Simulation summary

LiRh2As [Fm-3m] by r²SCAN → density of electronic states g(E) within roughly 0.2 eV on either side of the Fermi level 0.541 states/eV per atom, avg. Fermi velocity vF 2.939 10⁵ m/s
B2 PtTi [Pm-3m] by GGA-PBEsol → mean atomic volume 15 Å3/atom; vs experimental value: volume 16.26 Å³/atom (diffraction)
MgAgB2 [P-6m2], at 6 GPa by PET-OMat-S (machine-learned potential) → mean atomic volume 12 Å3/atom
BiSbN2Cl2 [Cmmm] by PET-OMat-S (machine-learned potential) → mean atomic volume 20 Å3/atom
ordered LiTa0.5Nb0.5O3 [C2], (100) plane strained biaxially by -0.5% by GGA-PBEsol → maximum first-shell bond length around tantalum 2.025 Å, out-of-plane strain ε⊥ for the (100) orientation 0.048 %
CdZnTe2 [P-4m2] by GGA-PBE → lowest optical-branch frequency at the BZ center (negative for an imaginary mode) 46.20 cm-1
HfCo6Ge6 [P6/mmm], under uniaxial strain of -2.4% in the [1-100] direction, other dimensions fixed by GGA-PBEsol → density of electronic states g(E) within roughly 0.4 eV on either side of the Fermi level 0.728 states/eV per atom
As2SiO5 [Cmc21] by GGA-PBE → density 3.473 g/cm³, nearest-neighbor distance averaged over all atoms 1.728 Å, length of lattice vector a 18.14 Å, length of lattice vector c 5.400 Å, ⟨d⟩ from the As site to its 5 NNs 2.249 Å
ordered CdSe0.5Te0.5 [R3m] by HSE06@PBE → calculated bandgap 0.8 eV
PbSnSe2 [P4/mmm] by GGA-PBE → length of lattice vector a 4.339 Å, length of lattice vector c 6.130 Å, density 6.962 g/cm³, nearest-neighbor distance averaged over all atoms 3.065 Å
TaNbO5 [I4mm], at 8 GPa by GGA-PBE → mean atomic volume 18 Å3/atom
InCrO3 [Pna21], +2.4% biaxial strain in the (100) plane, other dimensions held by MACE-MPA-0 (machine-learned potential) → strain-induced change in total energy 14.95 meV per atom, mean in-plane stress (negative in compression) 8.536 GPa